DFT results

| Compound | Symmetry | System | Functional | Remark | Result | experiment |
|---|---|---|---|---|---|---|
| cubic K3ScF6 | Ia-3 | - | r²SCAN | - | net magnetization 0.00 μ_B/atom | - |
| orthorhombic Zn5S3F4 | C2221 | - | r²SCAN+rVV10 | - | incompressibility 92 GPa | - |
| orthorhombic SnNb7S16 | Pmma | (100) facet | r²SCAN+rVV10 | - | work function 6.15 eV | - |
| tetragonal TaCrMnSi6 | I4mm | - | r²SCAN | - | maximum on-site magnetic moment 1.50 Bohr magnetons; μ_0M_s 0.00 T; spin polarization ratio at the Fermi energy (absolute value) 0.00 %; energy change from FM to the most stable non-FM ordering -7 meV per magnetic atom | - |
| cubic perovskite SrSnO3 | - | - | HSE06 | - | V/N 13.3 Å3/atom | SrSnO3 (Pnma): volume = 13.07 Å³/atom (diffraction) |
| cubic Sc7TiAs8 | Fm-3m | (100) facet | r²SCAN | on the ScAs side of (100), next to As and Sc | H2 dissociation barrier relative to the adsorbed molecule at the r2SCAN level 1.93 eV; ETS(H2 dissociation, r²SCAN) 1.77 eV; final-state energy for H2 dissociation onto adjacent sites (r2SCAN) 1.75 eV | - |
| cubic OsBe4Ge | F-43m | - | HSE06 | - | theoretical energy gap 0.00 eV | - |
| monoclinic Nb20Co3Pt6Al | P2/m | - | r²SCAN | - | V/N 16.6 Å3/atom | - |